Calculated properties

crystal  space group  system  theory  remark  result  observed
Gd3AsO7  C2221  -  PBE+U  -  a-axis lattice constant 7.477 Å; unit-cell parameter b 10.53 Å; unit-cell parameter c 7.453 Å  -
PbCaHf<sub>2</sub>O<sub>6</sub>  P4/mmm  at 6 GPa  HSE06@PBE  -  calculated band gap 4.4 eV  -
antifluorite Li2Se  Fm-3m  -  PBEsol  -  harmonic average of the effective mass of holes over crystal directions 0.569 m0  -
Hf<sub>2</sub>AgCd  P4mm  -  SCAN  -  average volume per atom 20 A^3/atom  -
V2O5  I4/mmm  on the lattice of Ta2O5  r2SCAN  -  density of states within about 0.2 eV of the Fermi energy 0.359 states/eV per atom  -
TiV  Cmmm  -  PBE  -  average volume per atom 15 A^3/atom  -
Ba<sub>3</sub>ZrHf<sub>2</sub>O<sub>9</sub>  P4/mmm  +1% (001) biaxial strain  r2SCAN  -  electron effective mass m* 0.55 m0  -
ST12 Ge  -  -  AM05  -  calculated band gap 0.4 eV  -
EuCu9Zn2  P63/mmc  -  PBE+U  -  maximum atom-resolved spin moment 6.710 μ_B  -
ordered Hf<sub>0.5</sub>Zr<sub>0.5</sub>Se<sub>2</sub>  Cmmm  -  PET-OMat-S (machine-learned potential)  -  average volume per atom 27 A^3/atom  -
ScGa<sub>5</sub>N<sub>6</sub>  Cm  -  MACE-MPA-0 (machine-learned potential)  -  heat of formation -0.7 eV atom⁻¹  -
BiIn<sub>3</sub>O<sub>6</sub>  R3  -  RPBE  -  electron effective mass m* 0.86 m0  -
Pb<sub>2</sub>SnSe<sub>2</sub>Te  P3m1  at 1.5 GPa  PBE  -  average volume per atom 30 A^3/atom  -
Sc<sub>5</sub>GaN<sub>6</sub>  C2/m  -  PBE  -  calculated band gap 0.3 eV  -
CaMgPBr  R3m  -  PBE+D3  doubtful: it includes the strain energy of another functional's geometry  heat of formation -1.4 eV atom⁻¹  -
Sr2FeTaO6  P4/mmm  -  PBEsol  -  net spin moment 0.3 μ_B/atom  -
MoReSe<sub>4</sub>  P-6m2  at 4.5 GPa  optB88-vdW  -  density of states within about 0.2 eV of the Fermi energy 0.482 states/eV per atom  -
PbSi<sub>7</sub>  R3m  -  PBE  doubtful: it includes the strain energy of another functional's geometry  heat of formation 0.2 eV atom⁻¹  -
ordered TiSi<sub>0.75</sub>Ge<sub>0.25</sub>  P2/m  -  PBE  -  heat of formation -0.5 eV atom⁻¹  -
Cs3LuCl3Br3  R3m  at 0.5 GPa  PBEsol  -  change in cell volume -3.697 %  -
Fe<sub>3</sub>CoNi<sub>2</sub>  C2/m  -  PBE  -  net spin moment 1.8 μ_B/atom  -
ordered GaP<sub>0.5</sub>Sb<sub>0.5</sub>  P-4m2  +3% (001) biaxial strain  PET-OMAD-S (machine-learned potential)  -  average volume per atom 25 A^3/atom  -
InB<sub>3</sub>N<sub>4</sub>  Imm2  -  r2SCAN+rVV10  -  calculated lowest direct band-gap energy E<sub>dir</sub> 0.676 eV  -
ordered Zr<sub>0.5</sub>Ti<sub>0.5</sub>VSi<sub>2</sub>  Pmm2  -  PET-OMat-S (machine-learned potential)  -  heat of formation -0.4 eV atom⁻¹  -
MnSnO<sub>4</sub>  Cmmm  -  HSE06  -  maximum atom-resolved spin moment 3.050 μ_B  -
Au<sub>5</sub>Ni<sub>3</sub>Sn<sub>8</sub>  P-3m1  -  PBEsol  -  density of states within about 0.4 eV of the Fermi energy 0.411 states/eV per atom  -
Cr3Si-type V<sub>3</sub>As  -  -  PBE  -  average volume per atom 13 A^3/atom  -
In3GaS4  P3m1  -  MACE-MPA-0+D3(BJ) (machine-learned potential)  -  heat of formation -0.6 eV atom⁻¹  -
InGa<sub>2</sub>PSb<sub>2</sub>  P3m1  in the InGa<sub>2</sub>PAs<sub>2</sub> lattice  PBEsol  -  calculated band gap 0.0 eV  -
IrCo<sub>2</sub>Al  Immm  -  LDA  -  average band velocity magnitude at E<sub>F</sub> 2.165 10⁵ m/s; spin polarisation in the vicinity of the Fermi level -49.44 %; maximum atom-resolved spin moment 1.418 μ_B  -
NiCuIn<sub>4</sub>  I422  -  MACE-MPA-0 (machine-learned potential)  -  minimum optical phonon frequency ω<sub>min</sub> at the Γ point (imaginary modes negative) 72.64 cm⁻¹  -
MnFe2Si  Fm-3m  -  MACE-MPA-0 (machine-learned potential)  -  average volume per atom 11 A^3/atom  volume = 10.92 Å³/atom (diffraction)